DFT results

At the HSE06 level, intermetallic Nb3Ru4Cu (space group I4/mmm, No. 139) shows a compression modulus of 255 GPa. At the rVV10 level, CuGaAl (space group I4mm) shows an E_form of 0.0 eV/atom. According to PBEsol, intermetallic KMg4Bi3 (space group P4/mmm, No. 123) has a mh* (harmonic average over directions) of 0.298 m_e, a VRH shear modulus G of 6.01 GPa, a polycrystalline Young's modulus (Hill) of 16.55 GPa, a stiffness matrix element C11 of 55.37 GPa and a stiffness matrix element C12 of 8.58 GPa. According to PBEsol, AlYPd2 (space group P4/mmm) has a VRH shear modulus G of 39.84 GPa, a polycrystalline Young's modulus (Hill) of 107.7 GPa, a stiffness matrix element C11 of 147.4 GPa, a stiffness matrix element C12 of 85.42 GPa, a stiffness matrix element C13 of 117.7 GPa and a stiffness matrix element C33 of 191.4 GPa. According to r2SCAN, BaMg2ZnGa (space group I4mm) has a density of states within about 0.2 eV of the Fermi energy of 0.547 states/eV per atom, a direction-averaged ωp of 4.339 eV, a basal-plane Drude plasma energy ħω_p of 3.783 eV, a bare c-axis plasma frequency ωp,c of 5.277 eV, a direction-averaged resistivity scaling figure of merit (ρ0λ) of 17.53 10⁻¹⁶ Ω m² and an in-plane ρλ product of 19.40 10⁻¹⁶ Ω m². According to MS-PBEl, tin copper sulfide (SnCuS2) (space group Pmna, No. 53) has a density of states within about 0.2 eV of the Fermi energy of 0.499 states/eV per atom. According to DD-RSH-CAM, rubidium telluride (Rb2Te5) (space group C2/m, No. 12) has a computed lowest direct bandgap of 1.180 eV. At the PBEsol level, barium silver sulfide (BaAg2S2) (space group I4_1/amd, No. 141) (remark: without LO-TO splitting) shows a highest Γ-point phonon frequency of 344 cm-1. At the PBEsol level, intermetallic VRuIr6 (space group P4/mmm, No. 123) (remark: without LO-TO splitting) shows a highest Γ-point phonon frequency of 234 cm-1. At the PBEsol level, potassium titanium hydride (K2TiH6) (space group P-62m, No. 189) shows an E_form of -0.3 eV/atom. At the HSE06+D3(BJ) level, Hf2TiS5Se (space group Cm, No. 8) (+3% uniaxial strain along [100]) (remark: without LO-TO splitting) shows a highest Γ-point phonon frequency of 357 cm-1. According to SCAN, strontium tin sulfide (Sr6SnS8) (space group Fm-3m, No. 225) (on the lattice of Ca6SnS8) has a computed lowest direct bandgap of 1.325 eV. At the r2SCAN level, vanadium tungsten silicide (V2WSi6) (space group C222, No. 21) shows an EPC constant λ of 0.312 and an electron mean free path (EMFP) at room temperature of 6.439 nm. According to EAM (force field), intermetallic CoNi2Fe3 (space group C2/m, No. 12) has a volume of 11 Å³/atom. At the r2SCAN level, WMoGeSi3 (space group Amm2) shows a density of states within about 0.2 eV of the Fermi energy of 0.078 states/eV per atom, a direction-averaged ωp of 2.445 eV and a direction-averaged resistivity scaling figure of merit (ρ0λ) of 56.63 10⁻¹⁶ Ω m². According to r2SCAN, titanium vanadium ruthenium nitride (TiVRu2N2) (space group Imm2, No. 44) has a volume of 11 Å³/atom. According to PBEsol, cesium lithium palladium hydride (CsLiPdH2) (space group I4mm, No. 107) (remark: without LO-TO splitting) has a highest Γ-point phonon frequency of 1851 cm-1. At the PBEsol level, zinc indium nitride (Zn2InN) (space group R-3m, No. 166) (remark: without LO-TO splitting) shows a highest Γ-point phonon frequency of 335 cm-1. According to optB88-vdW, V4GaC2P (space group P-6m2) has a computed Eg of 0.0 eV. At the TASK level, HfTiPd2W2 (space group Imm2) shows a density of states within about 0.2 eV of the Fermi energy of 0.876 states/eV per atom. At the PET-MAD-S 1.6 (machine-learned potential) level, ordered Mg0.4Zn0.6Se0.8Te0.2 (space group R3m, No. 160) shows a stiffness matrix element C44 of 18.06 GPa, a Poisson's ratio (Voigt–Reuss–Hill average) of 0.306, a polycrystalline P-wave velocity of 4.221 km s⁻¹, a transverse acoustic velocity vT in polycrystalline form of 2.234 km s⁻¹ and a Debye temperature from elastic constants of 252.9 K. According to MGGAC, hafnium platinum selenide (HfPt2Se6) (space group P-3m1, No. 164) (at 8 GPa) has a computed Eg of 0.0 eV. According to HSE06, intermetallic Nb3In (space group Pm-3n, No. 223) (at 6 GPa) has a volume of 18 Å³/atom. As measured, Nb3In (Pm-3n) at ambient pressure has a volume of 18.64 Å³/atom (diffraction). At the r2SCAN+D3(BJ) level, PtTeSe (space group P2/m, No. 10) shows a volume of 23 Å³/atom. At the HSE06 level, intermetallic LaTi2Zn (space group P4mm, No. 99) shows a computed Eg of 0.0 eV. At the r2SCAN+D3(BJ)-ATM level, potassium cadmium tin sulfide (K2CdSnS4) (space group I-42m, No. 121) (at 1.5 GPa) shows a direction-averaged optical dielectric constant of 4.668, a long-wavelength index of refraction (isotropic average) of 2.160 and an optical birefringence (extraordinary minus ordinary) of 0.274. According to r2SCAN, ordered Cd0.75Zn0.25Se0.75Te0.25 (space group Cm, No. 8) (at 3 GPa) (remark: without LO-TO splitting) has a highest Γ-point phonon frequency of 212 cm-1. According to N12, tetragonal silver gallium sulfide (+1.5% uniaxial strain along [001]) has a volume of 21 Å³/atom. When unstrained AgGaS2 (I-42d) is measured, the volume is 21.15 Å³/atom (diffraction). At the HSE06 level, MoSiGe (space group P3_212, No. 153) (at 9 GPa) shows a volume change of -3.860 %. According to r2SCAN, NaYAs2O7 (space group C2) (-2% uniaxial strain along [100]) has a volume of 14 Å³/atom. According to PBEsol+DMFT, manganese tin sulfide (Mn2SnS4) (space group Cmmm, No. 65) has a computed Eg of 0.5 eV. At the PBEsol level, Y2NBi (space group P4/nmm, No. 129) (+2% biaxial strain in the (110) plane) shows a computed Eg of 0.0 eV.